C5H9N2O8Sm (C2221): calculated and measured properties

### Volume
| source | value | notes |
|---|---|---|
| r²SCAN+rVV10 | 10.62 Å³/atom | calculated |
| expt. | 10.86 Å³/atom | 293 K, diffraction |